Calculated properties

When rhombohedral CaSr7N4 (R3m) is calculated with r2SCAN meta-GGA, the volume is 29.0 Å³/atom.

When Cu2Sb-type MnAlGe (P4/nmm) (at 20 GPa) is calculated with PET-OMat-S (machine-learned potential), the volume is 13.1 Å³/atom. Experiment gives MnAlGe (P4/nmm) at ambient pressure a volume of 15.15 Å³/atom (diffraction).